Computed values

r2SCAN meta-GGA run on LiNiGeO₄ in Cmcm, no. 63 finished: maximum site-projected spin moment = 1.380 μ_B
PBEsol+U run on spinel CdCr2S4 in Fd-3m, spins alternating (001) planes finished: maximum site-projected spin moment = 2.993 μ_B [observed: CdCr2S4 (normal cubic spinel, Fd-3m): ordered moment = 3 μB (single crystal, for Cr, 2 K, SQUID magnetometry)]
DFT (PBEsol) run on NiHfO₃ in R3̄, no. 148 finished: maximum site-projected spin moment = 1.588 μ_B
r2SCAN meta-GGA run on Rb2CuNi3F12 in R-3m finished: maximum site-projected spin moment = 1.450 μ_B